Computed values

Cu2CdSiS4 (space group I-42m) by PET-OMAD-S (machine-learned potential) → volume 18.6 Å3/atom; vs measured: Cu2CdSiS4 (Pmn21): volume = 19.24 Å³/atom (diffraction)
Zn3GaN4 (space group P-43m) by PET-OMAD-S (machine-learned potential) → volume 11.5 Å3/atom
BiMoN3 (space group Cmcm) by AM05 → volume 14.2 Å3/atom
KCd₄Sb₃ (space group P4/mmm) by MS0 → volume 30.6 Å3/atom
HfGaAl (space group Pmma) by PBEsol → volume 17.0 Å3/atom
AgNCO (space group Cmcm), biaxially strained by +0.8% in the (010) plane by LDA (remark: doubtful: it relaxed to a cell whose proportions differ from the given one's by over 8%) → volume 14.3 Å3/atom
RbScO₂ (space group I4̄2d), pressurized to 3 GPa by LDA → volume 16.9 Å3/atom; vs measured: RbScO2 (P63/mmc) at ambient pressure: volume = 14.63 Å³/atom (diffraction)
NaScO₂ (space group R3m) by r2SCAN → volume 11.9 Å3/atom; vs measured: NaScO2 (R-3m): volume = 11.77 Å³/atom (diffraction)
RhAl (space group P4/mmm) by SOGGA → volume 13.1 Å3/atom
ordered K₁.₅Na₀.₅Mo₀.₅W₀.₅O₄ (space group P3m1) by PBEsol → volume 17.1 Å3/atom
La2Rh3Al (space group R-3m) by r2SCAN → volume 19.2 Å3/atom
Ba₂SrPbSe₄ (space group P2/m), biaxially strained by +2.25% in the (001) plane by PBEsol → volume 32.7 Å3/atom
HfSiO4 (space group P4/nbm) by r2SCAN → volume 9.6 Å3/atom; vs measured: HfSiO4 (I41/amd): volume = 10.73 Å³/atom (diffraction)
Hf3TaN4 (space group P4/mmm) by rev-vdW-DF2 → volume 11.2 Å3/atom
GeC (space group P6̄m2) by PBEsol → volume 11.0 Å3/atom
RbKAuAs (space group P21/m) by PBEsol → volume 30.3 Å3/atom
BaNbP₂O₈ (space group C2/m), uniaxial strain ε = +0.75% along [100] by r2SCAN → volume 14.7 Å3/atom
Ba₂IrZnN (space group P4/mmm) by BEEF-vdW → volume 26.2 Å3/atom
rhombohedral perovskite KNbO₃, biaxially strained by +1% in the (112̄0) plane by PET-OMat-S (machine-learned potential) → volume 13.9 Å3/atom; vs measured: unstrained KNbO3 (P4mm): volume = 12.98 Å³/atom (diffraction)
Ca₃CdF₈ (space group Pm3̄m) by r2SCAN → volume 13.4 Å3/atom
monoclinic InTaO₄ by PBEsol → volume 12.1 Å3/atom; vs measured: volume = 11.98 Å³/atom (diffraction)
Ta₂MoAu (space group Fm3̄m) by BEEF-vdW → volume 17.6 Å3/atom
Cd2SeTe (space group R3m) by PET-OMat-S (machine-learned potential) → volume 33.1 Å3/atom
Sb₂Se₂Te (space group R3̄m), uniaxial strain ε = -2% along [0001] by PET-OMat-S+D3(BJ) (machine-learned potential) → volume 27.9 Å3/atom; vs measured: unstrained Sb2Se2Te (R3m): volume = 28.79 Å³/atom (diffraction)